Calculations on Al2AsBi (P-4m2) with r2SCAN+D3(BJ) yield a calculated E_g of 0.59 eV.
Calculations on a 2D form of germanium carbide (GeC) (2L, θ = 0°, C-over-hollow registry) with revTPSS yield a calculated E_g of 1.80 eV.
Calculations on BiScO3 (R3c) with HSE03 yield a calculated E_g of 3.99 eV.
Calculations on a 2D form of Sb2SeTe2 (bilayer, parallel stacking, Se above subsurface Te) with HSE06@PBE yield a calculated E_g of 0.60 eV.
With rVV10, we obtain for a 2D form of PbGeSe2Te a calculated E_g of 0.00 eV.
Calculations on a 2D form of stannic selenide (SnSe2) (parallel-stacked bilayer, Se on top of Se) with DFT-LDA yield a calculated E_g of 0.57 eV.
With DFT (r2SCAN), we obtain for trigonal MoWS3Se (P3m1, no. 156) (2/2 SL) a calculated E_g of 0.76 eV.
Calculations on Bi2ScAlO6 (R3m) (2 + 2 superlattice) with DFT-LDA yield a calculated E_g of 2.31 eV.
With r2SCAN0, we obtain for monoclinic Ge4S2TeSe (Pm, no. 6) (3/3 SL) a calculated E_g of 1.28 eV.
With HSE06@PBE, we obtain for a 2D form of molybdenum(IV) selenide (MoSe2) (180°-twisted bilayer with Se in the hollow position) a calculated E_g of 1.68 eV.
Calculations on monoclinic Sn2Ge2TeSSe2 (Pm, no. 6) (2/2 SL) with MS2 yield a calculated E_g of 0.27 eV.
Calculations on orthorhombic Ti2TaNbSi2Ge2 (Pmm2, no. 25) (2/2 SL) with AM05 yield a calculated E_g of 0.00 eV.
Calculations on monoclinic GaAlSbAs (Pm, no. 6) (3/3 SL) with DFT (PBE) yield a calculated E_g of 0.00 eV.
With DFT-LDA, we obtain for orthorhombic WReP2 (Pmm2, no. 25) a calculated E_g of 0.00 eV.
Calculations on a 2D form of tungsten(IV) sulfide (WS2) (bilayer, parallel stacking, S over W) with DFT-LDA yield a calculated E_g of 1.30 eV.
Calculations on a sheet of GaSe with rev-vdW-DF2 yield a calculated E_g of 1.87 eV.
Calculations on a 2D form of WSSe (bilayer, 180° twist, S on top of Se) with PBE+D3(BJ) yield a calculated E_g of 1.11 eV.
With SCAN, we obtain for orthorhombic KNaLi2Te2 (Pmma, no. 51) (1/1 SL) a calculated E_g of 2.66 eV.
Measurements on LaAlO3 (perovskite, R-3c) find a band gap of 5.6 eV. With GW (G0W0@PBE), we obtain for cubic LaAlO3 (Pm-3m) a calculated E_g of 4.77 eV.
With DFT (PBEsol), we obtain for KLaHf2O6 (P4/mmm) a calculated E_g of 3.42 eV.
Calculations on a 2D form of platinum(IV) selenide (PtSe2) with PBE+D3(BJ) yield a calculated E_g of 1.32 eV.
With PBE+D4, we obtain for a 2D form of anhydrous magnesium chloride (MgCl2) (parallel-stacked bilayer, Cl on top of Cl) a calculated E_g of 5.95 eV.
Experiment gives MoSe1.5Te0.5 (alloy, P63/mmc) an optical gap of 1.42 eV (1 layer, photoluminescence peak). With HSE06@PBE, we obtain for trigonal ordered MoSe1.5Te0.5 (P3m1, no. 156) a calculated E_g of 1.00 eV.
When GaAlO3 (alloy, R-3c) is measured, the band gap is 6.45 eV (film, XPS energy-loss onset). Calculations on GaAlO3 (Cm) with mBJ yield a calculated E_g of 5.24 eV.